At the GW (G₀W₀@PBE) level, half-Heusler TaFeSb shows a computed band gap of 0.57 eV. When TaFeSb (F-43m) is measured, the band gap is 0.53 eV (room-temperature FTIR reflectance).

At the rVV10 level, NbPt3S4Se4 in No. 10 shows a density of 7.334 g/cm³, a mean distance to the nearest neighbour of 2.517 Å, a lattice constant a of 6.313 Å, a lattice constant b of 3.658 Å, a lattice constant c of 11.00 Å and a β of the conventional cell of 90.30 °.

According to DFT-LDA, CaYAl8 in No. 65 (-1.2% strain applied along the [010] axis) has a volume of 19.5 Å³/atom.

At the HSE06@PBE level, Zn2SeTe in P3m1 (+3% shear strain between [11-20] and [1-100]) shows a computed smallest direct gap of 1.124 eV. As measured, unstrained ZnSe0.5Te0.5 (alloy, F-43m) has a band gap of 2.3 eV.

According to DFT (PBEsol), Pb3Si4Ge7 in No. 8 (same cell size and shape as Sn3Si4Ge7) has a mean distance to the nearest neighbour of 2.437 Å and a mean distance from the Pb site to its 4 nearest neighbours of 2.652 Å.

According to MACE-MPA-0 (machine-learned potential), Cd4MnTe5 in No. 44 has a lowest optical phonon at the zone centre (negative if imaginary) of 28.00 cm⁻¹.

According to SevenNet-l3i5 (machine-learned potential), ordered In0.5Ga0.5P in No. 115 has a shear modulus (Hill average) of 36.54 GPa, a Young's modulus (Hill average) of 91.97 GPa, an elastic constant C11 of 117.4 GPa, an elastic constant C12 of 29.04 GPa, an elastic constant C13 of 45.07 GPa and an elastic constant C33 of 98.47 GPa.

According to DFT (PBEsol), Ba2LaTaO6 in Pmm2 (remark: without LO-TO splitting) has a highest zone-center phonon frequency of 781 cm-1.

According to DFT (PBE), Ga6AlP2As5 in No. 8 (-1% strain applied along the [100] axis) has a volume of 22.7 Å³/atom.

At the SevenNet-l3i5 (machine-learned potential) level, MoNiSi in F-43m shows a formation energy of -0.29 eV/atom.

At the r2SCAN+SOC level, YLuB4C4 in No. 83 shows a density of states within about 0.2 eV of the Fermi level of 0.165 states/eV per atom.

According to DFT (PBEsol), HfNaTeSe in No. 160 (at p = 8 GPa) has a volume of 21.3 Å³/atom.